DFT results

Within rev-vdW-DF2, magnesite (magnesium carbonate) (R-3c) (at 9 GPa) is found to have a cell volume per atom of 9 Å³/atom. In the lab, MgCO3 (R-3c) at ambient pressure shows a volume of 9.30 Å³/atom (diffraction).
Within Tersoff (force field), GaAs (gallium(III) arsenide) (uniaxial [110] strain of -2.4%) is found to have a cell volume per atom of 22 Å³/atom. Measurements on unstrained GaAs (F-43m) find a volume of 22.59 Å³/atom (diffraction).
rutile-type iridium dioxide was studied in SevenNet-0 (machine-learned potential), where its cell volume per atom equals 11 Å³/atom. In experiments on IrO2 (P42/mnm), the volume is 10.68 Å³/atom (diffraction).
Within r²SCAN, beta-sodium azide (-0.8% equibiaxial strain in (0001)) is found to have a cell volume per atom of 14 Å³/atom.
Al (aluminum) (+1% equibiaxial strain in (110)) was studied in PBE+D3(BJ) (remark: doubtful: the k-mesh, or the interpolation on it, may be too coarse), where its cell volume per atom equals 16 Å³/atom. Measurements on unstrained Al (Fm-3m) find a volume of 16.41 Å³/atom (diffraction).
Within PBEsol, Au2BiSn (P-6m2) is found to have a cell volume per atom of 24 Å³/atom.
Within revPBE, AuGa<sub>2</sub> (Fm-3m) is found to have a cell volume per atom of 21 Å³/atom. When it is measured, the volume is 18.57 Å³/atom (diffraction).
ZnGeN2 (R-3m) was studied in LDA, where its cell volume per atom equals 9 Å³/atom. Experiment gives ZnGeN2 (Pna21) a volume of 11.40 Å³/atom (diffraction).
Within PBE+D3(BJ), BaCO3 (R3m) is found to have a cell volume per atom of 15 Å³/atom. As measured, BaCO3 (Pnma) has a volume of 15.19 Å³/atom (diffraction).
Within r2SCAN+D3(BJ), TiNbCP (P4/mmm) is found to have a cell volume per atom of 13 Å³/atom.
fluorite-type purple gold was studied in PBE, where its cell volume per atom equals 19 Å³/atom. As measured, AuAl2 (Fm-3m) has a volume of 18.00 Å³/atom (diffraction).
LiS<sub>2</sub>Sc (R-3m) was studied in MACE-MPA-0 (machine-learned potential), where its cell volume per atom equals 18 Å³/atom.
Within PBE, WC-type molybdenum monocarbide (at 2.5 GPa) is found to have a cell volume per atom of 10 Å³/atom.
Within PBEsol, NaCl-type strontium sulphide is found to have a cell volume per atom of 27 Å³/atom. Measurements on it find a volume of 27.27 Å³/atom (diffraction).
Within SevenNet-l3i5 (machine-learned potential), CuAu-I Ga<sub>0.5</sub>Al<sub>0.5</sub>As (uniaxial [001] strain of -3.6%) is found to have a cell volume per atom of 24 Å³/atom.
D022 niobium trialuminide was studied in PET-OMat-S (machine-learned potential), where its cell volume per atom equals 16 Å³/atom.